Calculated properties

Pd4NiCuSn2 intermetallic (Pmmm) by rVV10 (remark: doubtful: it includes the strain energy of another functional's geometry) -> ΔHf -0.3 eV/atom
MgLaRhGe2 (magnesium lanthanum rhodium germanide) (I-4m2) by DFT-r2SCAN -> ΔHf -0.8 eV/atom
gallium arsenate (C222_1) by optPBE-vdW (remark: doubtful: it includes the strain energy of another functional's geometry) -> ΔHf -1.6 eV/atom [measured: GaAsO4 (P3121): formation enthalpy = -240.6 kcal/mol (298 K)]
SrAu2AgZn2 intermetallic (P-3m1) by DFT-r2SCAN -> ΔHf -0.5 eV/atom
HfFeNiSi2 (hafnium iron nickel silicide) (I-4m2) by DFT-HSE06 (remark: doubtful: it includes the strain energy of another functional's geometry) -> ΔHf -0.5 eV/atom
Sc2Zr6SO (Fm-3m) by DFT-r2SCAN -> ΔHf -1.0 eV/atom
RuRh2 (I4/mmm) by PET-OMAD-S (machine-learned potential) -> ΔHf 0.0 eV/atom
Sc2GeTe4 (P-1) by PET-OMAD-S (machine-learned potential) -> ΔHf -0.9 eV/atom
Ca2Rh intermetallic (I4/mcm) by DFT-HSE06 (remark: doubtful: it includes the strain energy of another functional's geometry) -> ΔHf -0.4 eV/atom
tantalum phosphide (I4_1md) by PET-OMAD-S (machine-learned potential) -> ΔHf -1.0 eV/atom
orthorhombic Fe3B (Pnma) by DFT-PBEsol -> ΔHf -0.3 eV/atom
Ba2CaPbTi4O12 (Fmm2) by DFT-r2SCAN -> ΔHf -3.2 eV/atom
Ba4NiPt7P12 (P-1) by WC (remark: doubtful: it includes the strain energy of another functional's geometry) -> ΔHf -0.9 eV/atom
MgHg4SeTe4 (Imm2) by DFT (LDA) (remark: doubtful: it includes the strain energy of another functional's geometry) -> ΔHf -0.3 eV/atom
Sr2ZrTaO6 (Fm-3m) by DFT-HSE06 -> ΔHf -3.1 eV/atom
Ir4Pt4CuNi5 intermetallic (P-1) by PET-OMat-S (machine-learned potential) -> ΔHf 0.0 eV/atom
Ag2PbBr4 (C2/m) by vdW-DF2 (remark: doubtful: it includes the strain energy of another functional's geometry) -> ΔHf -0.8 eV/atom
Sr2Ag3In6 (P-62m) by PET-MAD-S 1.6 (machine-learned potential) -> ΔHf -0.3 eV/atom
Zr8N3O2 (C2/m) by WC (remark: doubtful: it includes the strain energy of another functional's geometry) -> ΔHf -1.9 eV/atom
HfZrMo4O16 (hafnium zirconium molybdenum oxide) (C2) by DFT-PBEsol -> ΔHf -2.4 eV/atom
LaCO (C2/m) by DFT-r2SCAN -> ΔHf -2.2 eV/atom [measured: formation enthalpy = -1339 kJ/mol for La2O2C2 (CO equilibrium pressure over La2O3 + C)]
Ra4Mg4SbP3H4 (P3m1) by SOGGA -> ΔHf -0.7 eV/atom
Ni6InSn intermetallic (P-6m2) by DFT-PBEsol -> ΔHf -0.2 eV/atom
Ca2HfZr3Ir4 (C222) by WC (remark: doubtful: it includes the strain energy of another functional's geometry) -> ΔHf -0.7 eV/atom
calcium selenate (Cmce) by optB88-vdW (remark: doubtful: it includes the strain energy of another functional's geometry) -> ΔHf -1.6 eV/atom [measured: CaSeO4 (phase not stated): formation enthalpy = -265.25 kcal/mol (298 K)]
Rb2P2MnS6 (P2_1/c) by DFT-r2SCAN -> ΔHf -1.0 eV/atom
Sc2NO (C2/c) by DFT-PBEsol -> ΔHf -2.7 eV/atom
Ba4Sr2Ca3 intermetallic (C2/m) by DFT-r2SCAN -> ΔHf 0.0 eV/atom
Cd8Te3Se4S (Cm) by SevenNet-l3i5 (machine-learned potential) -> ΔHf -0.6 eV/atom
HfZrMoS6 (hafnium zirconium molybdenum sulfide) (P312) by PET-OMat-S (machine-learned potential) (remark: doubtful: it includes the strain energy of another functional's geometry) -> ΔHf -1.2 eV/atom
CdHgSSe (Pmn2_1) by DFT-HSE06 -> ΔHf -0.5 eV/atom
ZnCP2 (I-42d) by DFT-r2SCAN -> ΔHf 0.4 eV/atom